First-principles data

At the GGA-PBEsol level, Cd5 S3 Se2 in R3m shows an energy of formation of -0.59 eV/atom.
According to r²SCAN, a 2D sheet of Bi1 Sb1 Sn1 Te4 has a theoretical band gap of 0.89 eV.
According to AM05, Ge1 Si5 in I-4m2 has a theoretical widest gap near the Fermi level of 0.485 eV and a theoretical gap between filled and empty levels of 0.485 eV.
At the PET-OMat-S (machine-learned potential) level, a neutral Pt vacancy defect in CuPt-type PtAg (32-atom cell, Pt-rich) shows a defect formation energy of 1.68 eV.
According to GGA-PBEsol, a (100)-oriented surface of Li1 Sb1 Sn1 in Cmc21 (6.4 Å film) has a theoretical smallest direct gap of 0.517 eV.
At the GGA-PBE level, C1 Hf1 N2 Zr2 in Imm2 shows a lattice constant a of 3.264 Å, a lattice constant b of 4.608 Å and a lattice constant c of 9.810 Å.
According to GGA-PBEsol, H1 P1 Sr2 in P3m1 has a volume of 28.6 Å³/atom.
At the PBE0@PBE level, Sn on the Ge site (next to 4 Ge) in Ge1 Si1 in R-3m (1 in 16) shows a theoretical widest gap near the Fermi level of 1.450 eV and a theoretical gap between filled and empty levels of 1.450 eV. Measurements on Si0.5Ge0.5 (alloy, amorphous) find an optical gap of 1.45 eV (film, hydrogenated a-Si,Ge:H, about 50 at.% Ge, glow discharge, Tauc plot).
At the LDA level, the (11-20) surface of ZnZrO3 in R3c (10.6 Å film) shows an electron affinity of 3.71 eV.
According to GGA-PBEsol, Ga1 Ge1 Li1 in F-43m has a density of states within about 0.4 eV of the Fermi level of 0.063 states/eV per atom, a shear modulus (Hill average) of 38.09 GPa, a Young's modulus (Hill average) of 92.65 GPa, an elastic constant C11 of 93.46 GPa, an elastic constant C12 of 34.87 GPa and an elastic constant C44 of 45.41 GPa.
At the r²SCAN level, a 2D sheet of C1 I1 Y1 shows a work function of 4.40 eV.
According to GGA-PBE, the (001) surface of PdNiSi2 in P21/m (5.9 Å film) has a surface energy of 1.63 J/m2.
According to SevenNet-l3i5 (machine-learned potential), K3 Na1 O6 Se2 in P-3 has an elastic constant C44 of 7.29 GPa, a highest zone-centre vibration of the computed cell of 794.9 cm⁻¹, a Poisson's ratio (Hill average) of 0.346, a longitudinal speed of sound in a polycrystal of 3.709 km/s, a transverse speed of sound in a polycrystal of 1.798 km/s and an elastic Debye temperature of 228.6 K.
At the GGA-PBEsol level, a (010) surface slab of Al1 In3 N6 Sc2 (about 10 Å thick (on the ordered crystal's own axes), with Sb for the outermost N) shows a theoretical band gap of 0.00 eV.
At the revPBE level, a (001) surface slab of Au1 Sn4 (about 10 Å thick, with Pb for the outermost Sn) shows a work function of 3.78 eV.
At the GGA-PBE level, the (010) surface of FeB-type TiSi in Pnma (10.9 Å film) (remark: doubtful: it includes the strain energy of another functional's geometry) shows a surface energy of 1.93 J/m2.
According to RPBE, S on the C site in C1 N1 Ta1 Ti1 in R3m (1 in 7) has a density of states within about 0.4 eV of the Fermi level of 0.392 states/eV per atom.
At the GGA-PBEsol level, rock-salt InN in Fm-3m shows a lattice constant a of 4.641 Å, a density of 8.560 g/cm³, a mean distance to the nearest neighbour of 2.320 Å and a shortest distance between two atoms of 2.320 Å. In the lab, InN (hexagonal, P63mc) shows a density of 6.88 g/cm³ (298 K).
At the GGA-PBE level, a (100)-oriented surface of Au3 Bi1 in Pmmn (11.6 Å film) shows a mean distance to the nearest neighbour of 2.906 Å and a distance between the film's outermost nuclei of 9.284 Å.
At the LDA level, a (110)-oriented surface of Fe1 Ni2 Pt1 in Pmmm (6.3 Å film) shows a work function of 5.52 eV.
According to PET-OMat-S (machine-learned potential), Pb on the Mg site in B6 Mg2 W1 in P6/mmm (1 in 8) has a substitution energy of 3.73 eV.
At the revPBE level, Hf2 Nb1 O8 Ti1 in Pmmm (remark: doubtful: it includes the strain energy of another functional's geometry) shows an energy of formation of -2.95 eV/atom.
According to GGA-PBE, Ga1 O3 Ti1 in R3c has a density of states within about 0.4 eV of the Fermi level of 0.526 states/eV per atom, a spin polarisation near the Fermi level of 92.99 % and a largest spin moment on one atom of 0.880 μB.
According to HSE06@PBE, O4 Si1 Zr1 in I-4m2 has a theoretical band gap of 5.26 eV. Measurements on O4 Si1 Zr1 (I41/amd) find a band gap of 7.1 eV (estimate from synchrotron-excited luminescence spectra).
According to optB88-vdW, Li on the Mg site in cubic antiperovskite MgCNi3 (25% Li) (remark: doubtful) has a density of states within about 0.4 eV of the Fermi level of 0.662 states/eV per atom.
At the rev-vdW-DF2 level, a neutral Ge self-interstitial in Ge3 Si1 Sn2 in P3m1 (24-atom cell) shows a density of states within about 0.4 eV of the Fermi level of 0.174 states/eV per atom.
According to GGA-PBEsol, a (001)-oriented surface of C3 Ta2 Ti1 in Immm (4.7 Å film) has a surface energy of 4.24 J/m2.
At the r2SCAN+D3(BJ) level, a 2D sheet of Cd1 Cl2 in R-3m (5 layers) shows a theoretical smallest direct gap of 4.223 eV. Measurements on bulk Cd1 Cl2 (R-3m) find a band gap of 6.4 eV (single crystal, near-normal-incidence reflectance).
According to GGA-PBEsol, Bi on the vanadium site in alpha-Sr2VO4 in I4/mmm (1 in 5) has a density of states within about 0.4 eV of the Fermi level of 0.267 states/eV per atom, a spin polarisation near the Fermi level of 66.84 %, a net spin moment of the cell of 2.909 μB and a largest spin moment on one atom of 0.510 μB.
At the r²SCAN level, O substituting for N (next to 6 In) in YIn3N4 in Pm-3m (1 in 16) shows a density of states within about 0.4 eV of the Fermi level of 0.051 states/eV per atom.
According to LDA, a 2D sheet of Cr1 Se4 Ta3 Te4 (remark: not the ground state) has a density of states within about 0.4 eV of the Fermi level of 0.496 states/eV per atom, a spin polarisation near the Fermi level of 21.11 %, a largest spin moment on one atom of 2.225 μB and an energy of mixing from Ta3CrSe8 and Ta3CrTe8 as such sheets of 14.16 meV/atom.
According to LDA, the (11-20) surface of NaSnP in P63mc (3.8 Å film) has a mean distance to the nearest neighbour of 2.566 Å, a distance between the film's outermost nuclei of 1.960 Å and a shortest distance between two atoms of 2.464 Å.